## Cr4 Mo1 Nb1 (F-43m), neutral chromium monovacancy (VCr), 24-atom cell
r²SCAN results
mean density of states in a window of roughly ±0.4 eV centred on EF: 1.067 states/eV per atom

## PdNiIn2 (Fm-3m), (110) surface, 9.0 Å film
r²SCAN results
mean density of states in a window of roughly ±0.2 eV centred on EF: 0.451 states/eV per atom

## alpha-copper(II) orthovanadate, iridium-for-vanadium substitution (Ir_V), 1 in 4
optPBE-vdW results
remark: doubtful: the moment doesn't fit the electron count, so bands are partly filled on this k-mesh
calculated widest DOS gap near the Fermi level EF: 0.514 eV
calculated electronic gap between occupied and empty levels: 0.000 eV
lab value: undoped Cu3V2O8 (P-1): band gap = 2.18 eV (powder, diffuse reflectance)

## Ta4GaTe4Se4 (F-43m), Pb substituting for Ga, 1 in 4
r²SCAN results
ΔE_sub: 1.90 eV

## Mg1 Sr1 Zn1(11-20) surface (P-6m2), 4.8 Å film
r2SCAN-L results
remark: doubtful
mean density of states in a window of roughly ±0.2 eV centred on EF: 0.912 states/eV per atom

## K5LiSb2 (R-3m), (11-20) surface, 11.9 Å film
GGA-PBEsol results
specific surface energy: 0.27 J/m2

## In1 Mg14 Sn1 (P4/mmm), neutral magnesium monovacancy (VMg) (site 3 of 5), 32-atom cell, from the pure elements
r²SCAN results
defect formation energy: 0.58 eV

## Be2CuGaSe4 (I-42m), Ag substituting for Cu, 1 in 4
r²SCAN results
cell parameter a: 5.406 Å
lattice parameter c: 10.83 Å
average of the 4 shortest interatomic distances from the doping site: 2.545 Å
change in cell volume per atom: 1.699 %